With r²SCAN, we obtain for hexagonal MoN2 [P63/mmc, no. 194] (P = 2.5 GPa) a cell volume per atom of 9.4 Å^3/atom. With N12, we obtain for rhombohedral VRuCoSi3 [R3m, no. 160] (-1% biaxial strain parallel to (0001)) a cell volume per atom of 13.6 Å^3/atom. With r²SCAN, we obtain for monoclinic Zn5S3Te2 [C2, no. 5] a cell volume per atom of 22.8 Å^3/atom. Calculations on rhombohedral CaLaS2 [R-3m, no. 166] with rev-vdW-DF2 yield a cell volume per atom of 24.2 Å^3/atom. Calculations on CsCl-type VFe with MS-B86bl (remark: doubtful) yield a cell volume per atom of 12.1 Å^3/atom. In the lab, it shows a volume of 12.32 Å³/atom (diffraction). With PBEsol, we obtain for Cd4ZnS5 [I-4m2] a cell volume per atom of 23.5 Å^3/atom. With r²SCAN, we obtain for monoclinic Cd2HfO4 [C2/m, no. 12] a cell volume per atom of 13.5 Å^3/atom. Calculations on orthorhombic Sc2InGaN4 [Cmmm, no. 65] with r²SCAN yield a cell volume per atom of 11.3 Å^3/atom. Calculations on Mg2Si [Fm-3m] (+1% biaxial strain in the (110) plane) with r²SCAN yield a cell volume per atom of 21.5 Å^3/atom. When unstrained Mg2Si (Fm-3m) is measured, the volume is 21.34 Å³/atom (diffraction). Calculations on rhombohedral Na5NCl2 [R-3m, no. 166] with optB88-vdW yield a cell volume per atom of 21.2 Å^3/atom. With LDA, we obtain for orthorhombic tridymite (SiO2) [C2221] (at 3 GPa) a cell volume per atom of 11.9 Å^3/atom. In experiments on SiO2 (C2221) at ambient pressure, the volume is 15.08 Å³/atom (diffraction). With MACE-MPA-0 (machine-learned potential), we obtain for monoclinic PbAg2SiSTe3 [Cm, no. 8] a cell volume per atom of 29.8 Å^3/atom. Calculations on trigonal SrMgZn2Ge2 [P-3m1, no. 164] (-2.4% biaxial strain parallel to (0001)) with PET-MAD-S 1.6 (machine-learned potential) yield a cell volume per atom of 20.2 Å^3/atom. With optPBE-vdW, we obtain for monoclinic B5P2AsBi2 [C2, no. 5] a cell volume per atom of 15.5 Å^3/atom. Calculations on baddeleyite-type TaNO with r²SCAN yield a cell volume per atom of 10.7 Å^3/atom. Experiment gives TaNO (P21/c) a volume of 10.66 Å³/atom (diffraction). With optB88-vdW, we obtain for triclinic Si5Ge3 [P1, no. 1] a cell volume per atom of 20.0 Å^3/atom. With r2SCAN+D3(BJ)-ATM, we obtain for rhombohedral Ag5Sn [R32, no. 155] (+2.4% biaxial strain parallel to (10-10)) a cell volume per atom of 18.4 Å^3/atom. Calculations on cubic Mg3BeTe4 [P-43m, no. 215] with LDA yield a cell volume per atom of 29.5 Å^3/atom. With LDA, we obtain for tetragonal YScV2O8 [I-4, no. 82] (+0.75% biaxial strain parallel to (001)) a cell volume per atom of 10.7 Å^3/atom. With BEEF-vdW, we obtain for tetragonal CrAu2Pd [P4/mmm, no. 123] a cell volume per atom of 17.1 Å^3/atom. With r²SCAN, we obtain for triclinic InPSSe3 [P1, no. 1] a cell volume per atom of 27.9 Å^3/atom. Calculations on trigonal K2ThSb2 [P-3m1, no. 164] with PET-OMat-S (machine-learned potential) yield a cell volume per atom of 38.9 Å^3/atom. Calculations on La2TaNb3Au4 [C222] with SG4 yield a cell volume per atom of 21.2 Å^3/atom. With r2SCAN+rVV10, we obtain for tetragonal Ti4TaRh3 [P4/mmm, no. 123] a cell volume per atom of 15.2 Å^3/atom.